compound; space group; system; functional; remark; result; measured
alpha-GeTe; R3m; uniaxially strained by +1% along [11-20]; MS0; -; "strain energy 0.720 meV atom⁻¹; tension-positive uniaxial stress 0.864 GPa"; -
BaSrMo2O8; I-4m2; -; HSE06; -; computed bandgap energy 5.4 eV; BaSrMo2O8 (alloy, I41/a): band gap 4.71 eV (nanostructure, UV-visible absorption)
Hf2ZrTiO8; Cmm2; -2.4% biaxial strain in the (001) plane; HSEsol; -; volume per atom 11 Å³/atom; -
Na2ZnSiSe2S2; C2; -; MACE-MPA-0 (machine-learned potential); without LO-TO splitting; maximum zone-center phonon frequency (no LO-TO splitting) 479 cm-1; -
Ga4SeS5; Cm; -; rVV10; -; volume per atom 21 Å³/atom; -
ScSnIO6; P312; -; HISS; -; volume per atom 14 Å³/atom; -
AlInGa2O4F4; Amm2; -; vdW-DF2; -; highest zone-center phonon frequency of the computed cell 706.2 cm-1; -
NaTlS2; P-6m2; -; r2SCAN; -; formation energy -0.7 eV per atom; -
CsY2TlSe4; P-6m2; -; rVV10+SOC; -; volume per atom 31 Å³/atom; -
Sb4S3SeTe2; R3m; -; rVV10; -; softest optical mode frequency at q = 0 (negative if unstable) 15.49 cm-1; -
InOF; P2_1/c; at the lattice parameters of ScOF; r2SCAN; -; "softest optical mode frequency at q = 0 (negative if unstable) 80.52 cm-1; average ε_∞ 3.381; long-wavelength index of refraction (isotropic average) 1.839"; -
RbCN; Pmmn; at the lattice parameters of KCN; r2SCAN; -; "softest optical mode frequency at q = 0 (negative if unstable) 15.73 cm-1; average ε_∞ 2.176; long-wavelength index of refraction (isotropic average) 1.475"; -
hexagonal La2O3; P-3m1; ε_biax = +0.8% in the (10-10) plane; r2SCAN; -; computed bandgap energy 4.2 eV; unstrained La2O3 (P-3m1): band gap 5.4 eV
Pb2SnSSe2; Fmm2; -; rev-vdW-DF2; -; volume per atom 28 Å³/atom; -
CrS2; P-3m1; -; r²SCAN+SOC; -; "DOS within ~0.4 eV of E_F 0.535 states/eV per atom; largest local magnetic moment (spin contribution) 2.686 μ_B; magnitude of the largest atomic orbital magnetic moment 0.024 μ_B"; -
SBr; Aea2; at 2 GPa; rVV10; doubtful: it relaxed to a cell whose proportions differ from the given one's by over 8%; volume per atom 25 Å³/atom; SBr (Aea2) at ambient pressure: volume 30.02 Å³/atom (diffraction)